## tetragonal zinc aluminum selenide (space group I-42m)
LDA results
atomic volume: 23.0 Å³ per atom
lab value: ZnAl2Se4 (I-4): volume = 23.58 Å³/atom (diffraction)

## trigonal Br6 Li1 Rb2 Rh1 (space group P-3m1), +1% strain applied along the [11-20] axis
SevenNet-0+D3(BJ) (machine-learned potential) results
atomic volume: 28.7 Å³ per atom

## cubic Ba2 Cd1 O6 Se1 (space group Fm-3m)
r2SCAN results
atomic volume: 13.7 Å³ per atom

## Ag2CuPSe4 (space group I-4)
PBEsol results
atomic volume: 22.6 Å³ per atom

## rhombohedral Ge1 Sb2 Se2 Te2 (space group R-3m), +1% isotropic strain within the (10-10) plane
r2SCAN results
atomic volume: 27.7 Å³ per atom

## rhombohedral O2 Ra1 Sr1 (space group R-3m)
SCAN+rVV10 results
atomic volume: 19.9 Å³ per atom

## orthorhombic Au3 Ni3 Pd2 (space group C222)
EAM (force field) results
atomic volume: 14.4 Å³ per atom

## monoclinic Bi2 Mg1 O6 (space group C2/m)
r2SCAN results
atomic volume: 13.7 Å³ per atom